Calculated properties

Formula & Space group & measured & Method & Average volume per atom [Å³ per atom] \\
\hline
ordered CdS$_{0.6}$Se$_{0.4}$ & #44 & - & DFT-r2SCAN & 26.7 \\
Cs$_{3}$AgF$_{4}$ & #71 & - & r²SCAN+rVV10 & 23.4 \\
In$_{5}$Bi & #155 & - & DFT-PBEsol & 26.7 \\
CsFe$_{2}$P$_{2}$ & #139 & - & DFT-PBEsol & 19.7 \\
Y$_{3}$CuAl$_{3}$Si$_{2}$ & #189 & - & r²SCAN+SOC & 19.2 \\
Zr3Pd2Al & P4/mmm & - & DFT-PBEsol & 18.0 \\
SrCa$_{2}$Ga & #123 & - & DFT-PBEsol & 34.4 \\
CaMg$_{3}$ & #194 & - & DFT-r2SCAN & 26.9 \\
Cs$_{2}$CuBrCl$_{6}$ & #139 & - & DFT-r2SCAN & 30.6 \\
NaCuF$_{3}$ & #62 & - & r²SCAN+D4 & 11.5 \\
Zr$_{2}$TaSe$_{5}$Te & #8 & - & r²SCAN+rVV10 & 25.4 \\
TaW$_{2}$MoP$_{4}$ & #187 & - & DFT-r2SCAN & 14.8 \\
MnFe$_{4}$Ni$_{5}$ & #83 & - & DFT-r2SCAN & 11.4 \\
AcZn$_{2}$VN$_{4}$ & #121 & - & DFT-PBEsol & 13.0 \\
ordered Li$_{3}$AcAs$_{0.5}$P$_{1.5}$ & #8 & - & DFT-HSE06 & 19.2 \\
InAlTe$_{3}$ & #14 & - & DFT-PBEsol & 33.3 \\
Ag$_{3}$SnSb & #11 & - & DFT-r2SCAN & 21.5 \\
Co8Fe4Si3Ge & P4/mmm & - & DFT-PBEsol & 10.8 \\
Hf$_{2}$As & #139 & - & DFT-r2SCAN & 18.9 \\
ordered Hg$_{0.6}$Zn$_{0.4}$Se$_{0.4}$Te$_{0.6}$ & #8 & - & DFT-r2SCAN & 29.9 \\
Na2LaSbTe2S2 & P2/m & - & DFT-HSE06 & 29.3 \\
TiSb & #198 & TiSb (P63/mmc): volume = 22.91 Å³/atom (diffraction) & HSE12s & 19.2 \\
Ag$_{9}$Cu & #12 & - & PET-OMAD-S (machine-learned potential) & 16.1 \\
AgZnGaS$_{3}$ & #1 & - & vdW-DF2 & 23.3 \\